DFT results

| Crystal | Space group | System | Functional | Volume [Å^3/atom] | experiment |
|---|---|---|---|---|---|
| C₆H₂Cl₂O₄ | #14 | at 1.5 GPa | r²SCAN+D3(BJ) | 11.3 | C6H2Cl2O4 (P21/c) at ambient pressure: volume 12.31 Å³/atom (100 K, diffraction) |